Simulation summary

At the r2SCAN+D4 level, Mg₅CaAs₄ (P3̄m1, No. 164) shows an electron effective mass m* of 0.38 m₀. According to r2SCAN-L, Re incorporated on the Si sublattice in hexagonal Ti₅Si₃ (1 of 12 replaced) has a near-Fermi-level density of states (DOS, window half-width ≈ 0.4 eV) of 0.787 states/eV per atom. According to HSE06, the (001) surface of NiEuSi₂ (Cmcm, No. 63) (d_slab = 8.0 Å) (remark: not the ground state) has a net magnetic moment μ of 1.8 Bohr magnetons per atom. At the GGA-PBEsol level, Cd incorporated on the Sn sublattice in SnAlGa₅ (P4/mmm, No. 123) (1 of 4 replaced) shows a substitution energy E_sub of 0.1 eV. At the MS-PBEl level, Au₂Sb (P6₃/mmc, No. 194) shows a near-Fermi-level density of states (DOS, window half-width ≈ 0.2 eV) of 0.326 states/eV per atom. In the lab, CuSbS2 (phase not stated) shows an electron affinity of 3.43 eV (measured ionisation energy minus 300 K indirect gap, XPS and optical absorption). According to GGA-PBEsol, the (110) surface of CuSbS₂ (C2/c, No. 15) (d_slab = 9.8 Å) has a conduction band minimum below the vacuum level of 4.6 eV. At the PET-MAD-S 1.6 (machine-learned potential) level, Sn incorporated on the Si sublattice in Ni₂HfSi₂ (I4/mmm, No. 139) (1 of 10 replaced) shows a substitution energy E_sub of 2.2 eV. At the SevenNet-l3i5 (machine-learned potential) level, Ba8GaFe3Se4 (Cm) (remark: doubtful: it relaxed to a cell whose proportions differ from the given one's by over 8%) shows a highest phonon frequency at q = 0 for the cell used in the calculation of 385.4 cm-1. Experimentally, CdTe (P63mc) has a band gap of 1.47 eV (film, UV-Vis absorption). At the HSE06 level, S substituting for Te in wurtzite CdTe (P63mc) (1 in 18) shows a calculated widest gap in the density of states around E_F of 1.496 eV and a calculated ε(lowest unoccupied) − ε(highest occupied) of 1.496 eV. At the GGA-PBEsol level, the (11-20) surface of YRh2PdGa4 (R-3m) (8.4 Å film) shows a near-Fermi-level density of states (DOS, window half-width ≈ 0.2 eV) of 0.509 states/eV per atom. At the r²SCAN level, UNi2 (P63/mmc) shows a near-Fermi-level density of states (DOS, window half-width ≈ 0.4 eV) of 1.386 states/eV per atom, a spin polarisation in the vicinity of the Fermi level of 29.37 % and a maximum atom-resolved spin moment of 1.394 μB. Measurements on bulk Ca3N2 (α, anti-bixbyite, Ia-3) find a band gap of 1.55 eV. At the HSE06 level, the (11-20) surface of Ca3N2 (P-3m1) (11.5 Å film) shows a calculated E_g^dir of 1.443 eV. At the LDA level, InGa3Al8As12 (Cm) (remark: doubtful: it includes the strain energy of another functional's geometry) shows a heat of formation of -0.4 eV/atom. According to HSE06, spinel Sn₃N₄ (remark: doubtful) has a harmonic mean of the directional hole effective masses of 1.144 m₀. According to r2SCAN+D3(BJ)-ATM, Nb₂Te₃ (P2₁/m, No. 11) has a near-Fermi-level density of states (DOS, window half-width ≈ 0.2 eV) of 0.461 states/eV per atom. At the GGA-PBEsol level, the (100) surface of SnZn₂GeAs₄ (I4̄, No. 82) (d_slab = 11.5 Å) shows a calculated E_g of 0.5 eV.